Simulation summary

Compound  Symmetry  System  observed  Theory  Remark  Volume [Å³/atom]
CoMnSc  Imma  -  -  DFT-PBEsol  not the ground state  13
magnesium chromite  I41/amd  biaxially strained by +3% in the (001) plane  unstrained MgCr2O4 (I41/amd): volume 10.31 Å³/atom (diffraction)  PET-OMat-S (machine-learned potential)  -  11
CuSnO2  P4mm  -  -  PBE+D3(BJ)  doubtful  16
Bi3Y4Sb  Pm-3m  -  -  DFT (LDA)  -  29
TiNbPb2O6  I4mm  -  -  DFT (LDA)  doubtful  12
TaBa2ScO6  P4/mmm  P4/mmm ordering, 33% unlike pairs  -  SevenNet-0 (machine-learned potential)  -  14
ordered CoGe0.5Si0.5  P21  +2.4% uniaxial strain parallel to [001]  -  PET-MAD-S 1.6+D3(BJ) (machine-learned potential)  -  11
Cr4FeCoS8  F-43m  -  -  MACE-MPA-0 (machine-learned potential)  not the ground state  17